RhOsSr2O6 in R-3 | DFT-PBEsol | enthalpy of formation -1.82 eV per atom
Ga4Co5Fe in P4/mmm, +1.6% biaxial strain in the (100) plane | mTASK | DOS near EF (about ±0.2 eV) 0.329 states/eV per atom | spin polarisation near the Fermi level 31.72 % | largest atomic spin magnetic moment 3.101 μ_B
B2 MnNi in Pm-3m | MEAM (force field) | V/N 11.7 Å3/atom [expt.: volume 13.23 Å³/atom (diffraction)]
AgTePSe in R3m | DFT (LDA) | calculated minimum direct band gap 0.204 eV
AlCoSc2 in P4/mmm | DFT (r2SCAN) | DOS near EF (about ±0.2 eV) 0.459 states/eV per atom | average vF 4.246 10⁵ m/s | spin polarisation near the Fermi level 12.18 % | G_Hill 48.85 GPa | E_VRH 123.1 GPa | single-crystal elastic constant C11 139.1 GPa
AlZr4CN4 in Imm2 | DFT-PBEsol | calculated band gap Eg 0.00 eV
carbon diselenide (CSe2) in P42/mnm, at 4.5 GPa | SCAN+rVV10 | V/N 22.6 Å3/atom
NiTaGe in P-62m | SevenNet-0 (machine-learned potential) | G_Hill 44.20 GPa | E_VRH 122.1 GPa | ΔE (vs. Pnma phase) 51.78 meV/atom | Voigt-Reuss-Hill Poisson ratio ν_VRH 0.382 | aggregate compressional wave velocity VP 4.384 km/s | aggregate shear-wave velocity VS 1.919 km/s
La2VNiO6 in R-3 | PET-OMat-S (machine-learned potential) (remark: not the ground state) | minimum optical phonon frequency ω_min at the Γ point (imaginary modes negative) 45.86 1/cm
3R-MoS2 in R3m, +6.75% shear strain between [11-20] and [0001] | PBEsol+DMFT | largest paramagnetic-state d-shell local moment at long times 0.006 μ_B | largest instantaneous d-shell magnetic moment 1.719 μ_B
GaRh3Ge2 in P6/mmm | MACE-MPA-0 (machine-learned potential) | V/N 16.8 Å3/atom
COTe in R3m, at 1 GPa | HSE06+D3 | a-axis length 6.595 Å | unit-cell edge length c 6.161 Å | volumetric mass density 3.340 g/cc | mean NN distance 1.412 Å | shortest bond length from O to its first coordination sphere 1.157 Å | maximum distance from O to its first-shell neighbors 1.157 Å
In2CuNaSe2Te2 in C2 | DFT (LDA) | me* 0.06 m0
Al5In2As4P3 in R3m | DFT (r2SCAN) | direction-averaged hole mass mh (harmonic mean) 0.309 m0
Zn2Pb5Se2Te5 in R3m | DFT (r2SCAN) | direction-averaged hole mass mh (harmonic mean) 1.070 m0
BaRb2SiSe4 in I-42m | MACE-MPA-0 (machine-learned potential) (remark: without LO-TO splitting) | ω_max(Γ) 373 1/cm
AuCu4 in I4/mmm | DFT-PBEsol | bulk modulus 168 GPa
MgGeSbAs in Ama2, C2 order with 58% unlike pairs | hybrid DFT (HSE06) (remark: doubtful: it includes the strain energy of another functional's geometry) | enthalpy of formation -0.16 eV per atom
CsGeF3 in R3c | DFT (r2SCAN) | direction-averaged hole mass mh (harmonic mean) 1.295 m0
Pt2Si3 in P-3m1 | SevenNet-0 (machine-learned potential) (remark: without LO-TO splitting) | ω_max(Γ) 266 1/cm
ordered AlP0.2Sb0.8 in I-4, at 3 GPa | hybrid DFT (HSE06) | volume change -4.306 %
Pt2Co3Nb3 in Pmm2 | MACE-MPA-0 (machine-learned potential) (remark: without LO-TO splitting) | ω_max(Γ) 286 1/cm
K2LiGaF6 in Fm-3m | PET-OMAD-S+D3(BJ) (machine-learned potential) | V/N 12.1 Å3/atom
Pb4BeMgS6 in Cm | PET-MAD-S 1.6 (machine-learned potential) | minimum optical phonon frequency ω_min at the Γ point (imaginary modes negative) 39.66 1/cm
In3PAsSb in Pm, -2% biaxial strain in the (001) plane | DFT (r2SCAN) | energy difference ΔE with respect to the unstrained lattice 8.914 meV/atom | average in-plane normal stress (+ tensile, − compressive) -2.452 GPa
Sn2MgSrO6 in R3 | mBJ | direction-averaged hole mass mh (harmonic mean) 3.675 m0
CaAuAs in P-6m2, -1.2% uniaxial strain along [1-100] | DFT (r2SCAN) | V/N 22.7 Å3/atom
Si2C3 in Imma, +2.4% biaxial strain in the (010) plane | r2SCAN+D3(BJ)-ATM | energy difference ΔE with respect to the unstrained lattice 23.58 meV/atom | average in-plane normal stress (+ tensile, − compressive) 13.71 GPa
SnSr6O8 in Fm-3m | TPSS | V/N 17.6 Å3/atom
VCa2O4 in I-42d, no spin | MS2 (remark: doubtful: it includes the strain energy of another functional's geometry) | ΔE with respect to the FM-initialized state 528.1 meV per V atom
Cr2Cu2Sr2TeS5 in Pm | HSEsol | net spin moment 0.50 Bohr magnetons per atom
PtFe7 in Cmmm | DFT (r2SCAN) | net spin moment 2.37 Bohr magnetons per atom